DFT results

Task: estimate the r2SCAN meta-GGA result for Co4Pt (P63/mmc).
Answer: maximum local magnetic moment 2.03 Bohr magnetons, spontaneous magnetization 1.52 T, spin polarization ratio at the Fermi energy (absolute value) 52 % and lowest energy among non-FM spin configurations, referenced to FM 43 meV per magnetic atom

Q: What does GGA-PBE give for A15 IrMo$_{3}$?
A: The mean atomic volume is 15.5 A^3/atom.

Task: estimate the GGA-PBE result for LaBO$_{3}$ (lanthanum borate) (P2$_{1}$2$_{1}$2$_{1}$) (nonmagnetic calculation).
Answer: formation energy -3.06 eV per atom

Q: What does r2SCAN meta-GGA give for YbRbSe$_{2}$ (R-3m)?
A: The mean atomic volume is 30.3 A^3/atom.

Q: What does GGA-PBE give for perovskite BiSrO$_{3}$?
A: The mean atomic volume is 16.0 A^3/atom.
As measured, it has a volume of 15.38 Å³/atom (diffraction).

Q: What does r2SCAN+U give for UNa$_{3}$O$_{4}$ (Cmmm)?
A: The maximum local magnetic moment is 0.84 Bohr magnetons, the spontaneous magnetization is 0.00 T and the lowest energy among non-FM spin configurations, referenced to FM is -5 meV per magnetic atom.

Q: What does r2SCAN+rVV10 give for SrCr2O4 (P21/m)?
A: The net spin moment is 0.00 μB per atom.

Task: estimate the r2SCAN+U result for spinel magnesium cobaltite.
Answer: volumetric mass density 5.18 g/cm3

Task: estimate the r2SCAN+rVV10 result for TiBr$_{3}$ (titanium tribromide) (P6$_{3}$/mcm).
Answer: formation energy -1.34 eV per atom
In the lab, TiBr3 (phase not stated) shows a formation enthalpy of -548.5 kJ/mol (298 K).

Q: What does GGA-PBE give for ZnNi$_{3}$B$_{2}$ (C2/m)?
A: The volumetric mass density is 7.68 g/cm3, the E$_{hull}$ (compound itself excluded from the hull) is -25 meV per atom, the cohesive energy E$_{c}$ is 4.93 eV per atom and the N(E$_{F}$) is 0.34 per eV per atom.

Q: What does PBEsol+U+V give for FeS$_{2}$O$_{6}$F$_{2}$ (C2)?
A: The fraction of d character at the top of the valence band in PBEsol+U+V is 5 %, the mean Hubbard parameter U from linear-response calculations is 8.17 eV and the mean linear-response V (metal–ligand) is 1.36 eV.

Q: What does PBEsol+DMFT at 600 K with a fixed double counting, paramagnetic give for KFeNiAs2 (I-4m2) (double counting: fixed, kelvin: 600)?
A: The energy gap from paramagnetic DMFT is 0.0 eV, the mass renormalisation factor within DMFT is 2.2, the Sommerfeld constant per formula unit calculated within DMFT is 32.0 mJ/(mol K²), the largest dynamically screened local magnetic moment along a single axis in the paramagnetic phase (DMFT) is 1.1 Bohr magnetons and the max. local √⟨m_z²⟩ (DMFT) is 2.05 Bohr magnetons.

Q: What does r2SCAN meta-GGA give for MnNb4N5 (R3m)?
A: The maximum local magnetic moment is 3.43 Bohr magnetons, the spontaneous magnetization is 0.00 T and the spin polarization ratio at the Fermi energy (absolute value) is 0.0 %.

Task: estimate the r2SCAN meta-GGA result for Li4PtCdGe2 (R3m).
Answer: mean atomic volume 14.9 A^3/atom

Q: What does r2SCAN+rVV10 give for Ag1 Nb1 Se2 (P6_3mc, #186)?
A: The weight loss as selenium in the first decomposition step is 8.8 %.

Task: estimate the PBEsol+DMFT at 600 K with a fixed double counting, paramagnetic result for SnCoNi$_{2}$ (Cmcm) (double counting: fixed, kelvin: 600).
Answer: energy gap from paramagnetic DMFT 0.0 eV, mass renormalisation factor within DMFT 1.8, Sommerfeld constant per formula unit calculated within DMFT 28.3 mJ/(mol K²), largest dynamically screened local magnetic moment along a single axis in the paramagnetic phase (DMFT) 0.6 Bohr magnetons and max. local √⟨m_z²⟩ (DMFT) 1.49 Bohr magnetons